Calculated properties

ordered Hf0.5Zr0.5O2 (space group Pc), biaxially strained by +0.75% in the (010) plane | PBE | hole mass (harmonic mean over directions) 1.880 m_e | energy relative to the unstrained cell 1.626 meV/atom | mean in-plane stress, positive in tension 3.221 GPa
TiTaW2 (space group P4/mmm) | PBEsol (remark: without LO-TO splitting) | top optical phonon 268 cm-1
Mn2InB2 (space group Cmmm) | PBE | density of states within about 0.2 eV of the Fermi level 0.687 states/eV per atom
ZrSiS (space group P4/nmm) | MACE-MPA-0 (machine-learned potential) | energy of formation -1.2 eV/atom
KBiHf2O6 (space group P4/mmm) | PBEsol (remark: doubtful) | hole mass (harmonic mean over directions) 1.686 m_e
24R-SiC (space group R3m) | PBE+D3(BJ) | hole mass (harmonic mean over directions) 0.641 m_e; vs experiment: SiC (phase not stated): hole mass 1 m_e (mean value)
PbMgSSe (space group P3m1) | PBE+U | hole mass (harmonic mean over directions) 0.601 m_e
In6GaAlN8 (space group P3m1) | MACE-MPA-0 (machine-learned potential) | shear modulus (Hill average) 60.83 GPa | Young's modulus (Hill average) 157.7 GPa | elastic constant C11 211.0 GPa | elastic constant C12 96.63 GPa | elastic constant C13 75.94 GPa | elastic constant C33 240.7 GPa
vacancy-ordered double perovskite Cs2TiCl6 | PET-OMat-S+D3(BJ) (machine-learned potential) | lowest optical phonon at the zone centre (negative if imaginary) 50.74 cm⁻¹
Pb2SSe (space group P2/m), -1% biaxial strain in the (010) plane | HSE06 | theoretical smallest direct gap 0.651 eV; vs experiment: unstrained PbS0.5Se0.5 (alloy, Fm-3m): band gap 0.33 eV (300 K)
Y2ScInN4 (space group C2/m) | PET-MAD-S 1.6+D3(BJ) (machine-learned potential) | bulk modulus 174 GPa
RbAgS (space group I4/mmm) | SevenNet-0+D3(BJ) (machine-learned potential) | bulk modulus 11 GPa
Co4NiSi10 (space group R-3m), under +4.5% shear between [1-100] and [0001] | SCAN | density of states within about 0.4 eV of the Fermi level 0.278 states/eV per atom
ordered Al0.8Ga0.2N (space group R3m) | PBEsol | hole mass (harmonic mean over directions) 0.683 m_e
GaAlO3 (space group R32), biaxially strained by -2% in the (0001) plane | PBE | theoretical smallest direct gap 4.513 eV; vs experiment: GaAlO3 (alloy, R-3c): band gap 6.45 eV (film, XPS energy-loss onset)
InTe (space group P6_3/mmc) | PBE+D3(BJ) | theoretical smallest direct gap 0.297 eV; vs experiment: InTe (P63/mmc): band gap 2.1 eV (film, 1 layer, scanning tunnelling spectroscopy)
Hf3Se4Te2 (space group P-3m1) | SCAN | theoretical band gap 0.0 eV
InAlPAs (space group R3m), biaxially strained by +2% in the (0001) plane | PET-OMAD-S+D3(BJ) (machine-learned potential) (remark: without LO-TO splitting) | top optical phonon 371 cm-1
cubic K2SiF6 | HSE06@PBE | theoretical smallest direct gap 9.424 eV; vs experiment: optical gap 9.6 eV (powder, 7.3 K, exciton peak in synchrotron VUV luminescence excitation spectrum)
TiWCo6 (space group P4/mmm) | PBE | density 10.58 g/cm³ | mean distance to the nearest neighbour 2.523 Å | lattice constant a 3.583 Å | lattice constant c 7.154 Å | mean distance from the W site to its 12 nearest neighbours 2.524 Å
ordered W0.75Mo0.25O3 (space group P4), biaxially strained by -2.4% in the (100) plane | PBEsol (remark: doubtful) | mean electron mass 0.24 m_e
BN (space group P-6m2) | GW (G0W0 from PBE) | theoretical band gap 5.8 eV; vs experiment: optical gap 6.04 eV (deep-UV cryogenic micro-photoluminescence of the exciton)
WSi2C3 (space group P3m1) | PBE | density of states within about 0.2 eV of the Fermi level 0.267 states/eV per atom | Drude plasma energy (mean over directions) 2.760 eV | Drude plasma energy (in the basal plane) 3.142 eV | Drude plasma energy (along c) 1.767 eV | resistivity times mean free path, ρλ (mean over directions) 23.87 10⁻¹⁶ Ω m² | resistivity times mean free path, ρλ (in the basal plane) 18.68 10⁻¹⁶ Ω m²
ordered Ta0.25Nb0.75N (space group P-6m2) | PBEsol | density of states within about 0.2 eV of the Fermi level 0.193 states/eV per atom
delafossite CuRhO2, biaxially strained by +1.5% in the (0001) plane | PBEsol | energy relative to the unstrained cell 3.096 meV/atom | mean in-plane stress, positive in tension 3.107 GPa
TiMoAl6 (space group P4/mmm), +2% strain along [001], no Poisson relaxation | PBE | mean distance to the nearest neighbour 2.697 Å | shortest distance from Al to its first shell of neighbours 2.697 Å | longest distance from Al to its first shell of neighbours 2.892 Å
ordered Hf0.5Zr0.5N (space group P-6m2), biaxially strained by -2% in the (0001) plane | PBEsol | lattice constant a 3.079 Å | lattice constant c 5.470 Å | density 11.01 g/cm³ | mean distance to the nearest neighbour 2.236 Å | shortest distance from Zr to its first shell of neighbours 2.257 Å | longest distance from Zr to its first shell of neighbours 2.257 Å
NaVP2S7 (space group C2) | PBEsol (remark: doubtful: it includes the strain energy of another functional's geometry) | energy of formation -0.5 eV/atom
Ru2Nb2CN3 (space group I4/mmm), under an applied pressure of 10 GPa | revTPSS | density of states within about 0.2 eV of the Fermi level 0.608 states/eV per atom
CuAlO2 (space group R3m) | PBE+U+D3(BJ) | mean Fermi velocity 1.414 10⁵ m/s
Pb3ZrTi2O9 (space group Cmmm) | r2SCAN | lattice constant a 5.678 Å | lattice constant b 17.01 Å | lattice constant c 4.032 Å | density 8.123 g/cm³ | mean distance to the nearest neighbour 2.090 Å | shortest distance from Pb to its first shell of neighbours 2.505 Å
SrNi2AuGa (space group P4/nmm) | PBE | lattice constant a 5.847 Å | lattice constant c 5.502 Å